First-principles data

Q: What does rigid-ion Morse (force field) give for SrTiO₃ (R3m) (remark: doubtful)?
A: The cell volume per atom is 12.1 Å3/atom.
In the lab, SrTiO3 (Pm-3m) shows a volume of 11.85 Å³/atom (diffraction).

Q: What does r2SCAN meta-GGA give for a Zr dopant on an Y site (Zr(Y)) in SrYIr₄ (F4̄3m) (1 in 4)?
A: The unit-cell parameter a is 7.595 Å, the doped-site bond distance d_avg, averaged over the 16 nearest neighbours is 3.133 Å and the lattice volume change on a per-atom basis is -0.717 %.

Task: estimate the DFT-LDA result for Pb₂GeBr₆ (P3̄1m).
Answer: directional harmonic mean hole mass ⟨1/m_h*⟩⁻¹ 0.722 m_0

Task: estimate the r2SCAN meta-GGA result for ScZrN₂(112̄0) surface (R3̄m) (9.6 Å film).
Answer: surface energy γ 3.03 J/m^2

Task: estimate the PET-MAD-S 1.6 (machine-learned potential) result for YZn₂Ge₂ (Cmcm).
Answer: ΔE_f -0.42 eV/atom

Task: estimate the PET-OMAD-S (machine-learned potential) result for In substituting for Sn in PtAu2Sn3 (R-3c) (1 in 12).
Answer: substitutional energy -0.01 eV

Task: estimate the r2SCAN meta-GGA result for Ti5Ge (C2/m).
Answer: near-Fermi-level density of states (DOS, window half-width ≈ 0.4 eV) 1.131 states/eV per atom

Q: What does r2SCAN+D3(BJ) give for LaAt₃ (Cmcm) (remark: doubtful)?
A: The CBM effective mass is 1.91 m_0.

Q: What does r2SCAN+SOC give for a neutral missing Te atom (v(Te)) (site 1 of 2) in Sc₆Si₂Te₃Se (P1̄) (36-atom cell, from the pure elements) (remark: doubtful: it includes the strain energy of another functional's geometry)?
A: The defect formation energy is 3.73 eV.

Q: What does r2SCAN meta-GGA give for BaMgPb (P4/nmm)?
A: The cell volume per atom is 34.2 Å3/atom.

Task: estimate the DFT (PBEsol) result for a N dopant on an O site (N(O)) (site 2 of 3) in BaSn₂O₃ (Pca2₁) (1 in 12) (remark: doubtful).
Answer: net spin magnetisation per cell 0.497 μ_B and largest local spin magnetic moment μ_spin 0.078 μ_B

Task: estimate the SevenNet-0 (machine-learned potential) result for a Pt dopant on an Ir site (Pt(Ir)) (14-fold site) in RuIr₂NiAl₄ (P4mm) (1 in 8).
Answer: substitutional energy -0.26 eV

Task: estimate the B3LYP result for Cs₄Na₂Li₂TeSe₃ (Fmm2).
Answer: calculated energy gap 3.66 eV

Task: estimate the HISS result for the (11-20) surface of Sr6Pt2Au (P-31m) (14.8 Å film) (remark: doubtful: it includes the strain energy of another functional's geometry).
Answer: surface energy γ 0.57 J/m^2

Task: estimate the BEEF-vdW result for MoAl₅ (P6₃22).
Answer: near-Fermi-level density of states (DOS, window half-width ≈ 0.4 eV) 0.205 states/eV per atom

Q: What does DFT-LDA give for Sc₂AlN₃ (Pmmn)?
A: The calculated largest gap near E_F is 0.318 eV and the calculated highest occupied to lowest unoccupied eigenvalue gap is 0.318 eV.